Computed values

[PET-OMAD-S (machine-learned potential)] Mo₄W₅ (space group P3̄m1, No. 164), keeping the Ta₄W₅ lattice: VRH shear modulus G = 91.37 GPa, aggregate Young's modulus Y (VRH) = 241.6 GPa, C11 = 345.7 GPa, C12 = 163.5 GPa, C13 = 171.6 GPa, C33 = 332.8 GPa
[PET-MAD-S 1.6 (machine-learned potential)] C₄Hf₄Zr (space group I4/m, No. 87): VRH shear modulus G = 141.8 GPa, aggregate Young's modulus Y (VRH) = 335.0 GPa, C11 = 371.5 GPa, C12 = 70.96 GPa, C13 = 67.84 GPa, C33 = 420.9 GPa
[PET-OMat-S (machine-learned potential)] SnS (space group P-6m2): VRH shear modulus G = 9.83 GPa, aggregate Young's modulus Y (VRH) = 27.60 GPa, C11 = 46.92 GPa, C12 = 42.19 GPa, C13 = 38.88 GPa, C33 = 131.9 GPa [experiment: SnS (Pnma): shear modulus = 23.1 GPa (at room temperature, from the speeds of sound, on a sintered polycrystal), Young's modulus = 39.6 GPa (ultrasonic pulse echo)]
[PET-OMat-S (machine-learned potential)] CoCu₃Ni₄ (space group Cmm2, No. 35): VRH shear modulus G = 75.46 GPa, aggregate Young's modulus Y (VRH) = 198.6 GPa, Poisson's ratio (Voigt–Reuss–Hill average) = 0.316, polycrystalline longitudinal elastic wave velocity v_l = 5.566 km s⁻¹, polycrystalline shear wave velocity = 2.888 km s⁻¹, θ_D from elastic constants = 431.3 K
[MACE-MPA-0 (machine-learned potential)] InAl5As3Sb3 (space group P3m1): VRH shear modulus G = 25.73 GPa, aggregate Young's modulus Y (VRH) = 67.05 GPa, C11 = 95.85 GPa, C12 = 38.10 GPa, C13 = 34.46 GPa, C33 = 104.3 GPa
[SOGGA] AsHgInS (space group R3m, No. 160): VRH shear modulus G = 21.50 GPa, aggregate Young's modulus Y (VRH) = 57.39 GPa, C11 = 90.63 GPa, C12 = 41.70 GPa, C13 = 38.31 GPa, C33 = 102.5 GPa
[PET-OMat-S (machine-learned potential)] Ti5AgIn4 (space group P4/mmm): VRH shear modulus G = 50.13 GPa, aggregate Young's modulus Y (VRH) = 127.6 GPa, C11 = 151.9 GPa, C12 = 56.50 GPa, C13 = 72.51 GPa, C33 = 136.4 GPa
[PET-OMat-S (machine-learned potential)] MnNb₅ (space group P4/mmm, No. 123): VRH shear modulus G = 31.56 GPa, aggregate Young's modulus Y (VRH) = 89.56 GPa, C11 = 274.7 GPa, C12 = 147.7 GPa, C13 = 138.8 GPa, C33 = 262.7 GPa
[PET-OMat-S (machine-learned potential)] Co2Ag2Cu3 (space group R3m): VRH shear modulus G = 42.25 GPa, aggregate Young's modulus Y (VRH) = 114.5 GPa, C11 = 216.1 GPa, C12 = 112.9 GPa, C13 = 80.43 GPa, C33 = 207.9 GPa
[MACE-MPA-0 (machine-learned potential)] AlCaCu₂ (space group R3̄m, No. 166): VRH shear modulus G = 30.87 GPa, aggregate Young's modulus Y (VRH) = 76.44 GPa, C11 = 139.9 GPa, C12 = 47.65 GPa, C13 = 11.45 GPa, C33 = 63.83 GPa
[PET-OMat-S+D3(BJ) (machine-learned potential)] AsIn (space group P6₃mc, No. 186), keeping the InSb lattice: VRH shear modulus G = 21.52 GPa, aggregate Young's modulus Y (VRH) = 45.59 GPa, C11 = 47.30 GPa, C12 = 4.46 GPa, C13 = -0.47 GPa, C33 = 53.49 GPa [experiment: unstrained AsIn (F-43m): shear modulus = 29.5 GPa (isotropic average of measured elastic constants), Young's modulus = 74 GPa]
[PBEsol] Na₂PdSe₂ (space group Cmc2₁, No. 36): VRH shear modulus G = 13.51 GPa, aggregate Young's modulus Y (VRH) = 35.87 GPa, Poisson's ratio (Voigt–Reuss–Hill average) = 0.327, polycrystalline longitudinal elastic wave velocity v_l = 3.366 km s⁻¹, polycrystalline shear wave velocity = 1.706 km s⁻¹